{"formula": "trigonal ordered Ga0.5Al0.5N", "sg": "#156", "xc": "LC-ωPBE", "computed bandgap energy [eV]": 9.65}
{"formula": "cubic IrAgCuAl", "sg": "#216", "xc": "r2SCAN+rVV10", "atomic volume [Å^3/atom]": 13.8}
{"formula": "tetragonal Zr3Pd4As4", "sg": "#121", "xc": "DFT (r2SCAN)", "hole conductivity effective mass (directional harmonic mean) [m0]": 0.314}
{"formula": "ScPtNiZn", "sg": "I-4m2", "xc": "hybrid DFT (HSE06)", "remark": "without LO-TO splitting", "maximum zone-center phonon frequency (no LO-TO splitting) [cm^-1]": 281}
{"formula": "tetragonal RuRh3", "sg": "#123", "xc": "DFT (r2SCAN)", "D(E) averaged from about 0.2 eV below to about 0.2 eV above E_F [states/eV per atom]": 1.193, "average band velocity magnitude at E_F [10⁵ m/s]": 4.979, "free-carrier plasma energy averaged over all directions [eV]": 9.033, "ab-plane unscreened plasma frequency [eV]": 9.288, "intraband plasma frequency ω_p (E ∥ c) [eV]": 8.501, "mean ρ_0 × λ over crystal directions [10⁻¹⁶ Ω m²]": 3.820}
{"formula": "Li3NbO4", "sg": "I4/mmm", "xc": "PET-OMAD-S (machine-learned potential)", "atomic volume [Å^3/atom]": 8.9, "experiment": "Li3NbO4 (C2/m): volume 9.39 Å³/atom (20 K, diffraction)"}
{"formula": "Mg2La2Sb2N", "sg": "I4/mmm", "xc": "DFT (PBEsol)", "ΔH_f [eV per atom]": -1.04}
{"formula": "tetragonal CaYTiPt2", "sg": "#119", "xc": "DFT (PBEsol)", "remark": "without LO-TO splitting", "maximum zone-center phonon frequency (no LO-TO splitting) [cm^-1]": 245}